Simulation summary

Na2CrOCl5 in Cm was studied in DFT-HSE06, where its net spin moment equals 0.11 Bohr magnetons per atom.

Within r²SCAN+rVV10, W2Se3Te in Cm is found to have a calculated band gap of 1.04 eV.

Ge2SSeTe2 in Cm was studied in rVV10, where its density ρ equals 4.456 g/cc, its mean distance to the closest neighbouring atom equals 2.442 Å, its cell length a equals 11.48 Å, its b lattice parameter equals 6.329 Å, its c equals 6.156 Å and its lattice parameter β (conventional cell) equals 121.5 deg.

zircon LuO4V ((001)-plane biaxial strain: +2.4%) was studied in DFT-HSE06, where its calculated band gap equals 4.62 eV. Experimentally, unstrained LuO4V (I41/amd) has a band gap of 3.76 eV (optical absorption).

Within DFT-PBEsol, cubic F6SiTl2 in Fm-3m is found to have a volume of 16.5 Å³/atom.

Within MS0, S3SeSr6Te2 in C2 (remark: doubtful: it includes the strain energy of another functional's geometry) is found to have an enthalpy of formation of -2.14 eV per atom.

Within DFT-r2SCAN, Al3GeSr2 in Pmm2 is found to have an electron-phonon coupling strength λ of 0.319 and an electron mean free path λ (300 K) of 7.625 nm.

Within DFT (LDA), In2S2Te in I41md is found to have an enthalpy of formation of -0.49 eV per atom.

Within DFT-PBEsol, As2B2In2PSb in Pm (remark: doubtful: the k-mesh, or the interpolation on it, may be too coarse) is found to have a softest optical mode frequency at q = 0 (negative if unstable) of 51.69 cm-1.

PdPt3 in I4/mmm ((001)-plane biaxial strain: +3%) was studied in PET-OMAD-S (machine-learned potential), where its softest optical mode frequency at q = 0 (negative if unstable) equals 116.8 cm-1.

Within DFT-r2SCAN, Al5Ta3 in Cmmm is found to have a volume of 16.2 Å³/atom.

Within HISS+SOC, AlInTa2 in I-4m2 is found to have a calculated band gap of 0.00 eV.

Within DFT-r2SCAN, BrCa4Cl3Se2 in Cm is found to have a softest optical mode frequency at q = 0 (negative if unstable) of 72.78 cm-1, a mean electronic dielectric constant ε∞ of 3.386 and a long-wavelength index of refraction (isotropic average) of 1.840.

HfMo in Fd-3m was studied in DFT-PBEsol (remark: without LO-TO splitting), where its highest-frequency Γ mode without LO–TO splitting equals 186 cm-1.

HPSr in R3m was studied in WC, where its directionally averaged hole effective mass (harmonic mean) equals 0.305 m_0.

Within LDA+U, AsO6SnV in P312 (remark: not the ground state) is found to have a density of states within about 0.2 eV of the Fermi energy of 0.074 states/eV per atom, a spin polarization near the Fermi level of 96.75 % and a highest spin moment of any atom of 1.833 μB.

Na3S4Ta in I-42m was studied in MS-PBEl, where its enthalpy of formation equals -1.16 eV per atom.

Bi2O2Te in I4/mmm (+3% [001] uniaxial strain, lateral dimensions fixed) was studied in WC, where its density of states within about 0.2 eV of the Fermi energy equals 0.083 states/eV per atom.

Al4RhZn in I4_1/amd was studied in SevenNet-0 (machine-learned potential), where its volume equals 17.9 Å³/atom.

Within DFT-PBEsol, BeCd4SeTe4 in I-4m2 is found to have an elastic stiffness constant C13 of 39.62 GPa, an elastic stiffness constant C33 of 63.71 GPa, an elastic stiffness constant C44 of 21.88 GPa, a Poisson's ratio (Hill) of 0.339, a longitudinal acoustic velocity (polycrystalline average) of 3.458 km/s and a polycrystalline transverse sound velocity of 1.707 km/s.

InSi2 in R-3m (using the InGa2 cell parameters) was studied in DFT-PBEsol, where its density of states within about 0.2 eV of the Fermi energy equals 0.486 states/eV per atom, its average vF equals 7.970 10⁵ m/s, its free-carrier plasma energy averaged over all directions equals 6.822 eV, its intraband plasma frequency ωp (E ∥ ab) equals 6.274 eV, its c-axis Drude plasma frequency equals 7.803 eV and its bulk resistivity × MFP, directional mean equals 10.55 10⁻¹⁶ Ω m².

InSb-IV in Cmcm (ε_[100] = +2.4%, uniaxial) was studied in optPBE-vdW, where its density of states within about 0.4 eV of the Fermi energy equals 0.459 states/eV per atom, its energy difference ΔE with respect to the unstrained lattice equals 4.406 meV/atom and its uniaxial stress (+ tensile, − compressive) equals 1.753 GPa.

B3N2P in I-4m2 (P = 20 GPa) was studied in DFT-r2SCAN (remark: without LO-TO splitting), where its highest-frequency Γ mode without LO–TO splitting equals 1114 cm-1.

Within rMS-RPBEl, SrZrPd2 in P4/mmm is found to have an enthalpy of formation of -0.59 eV per atom.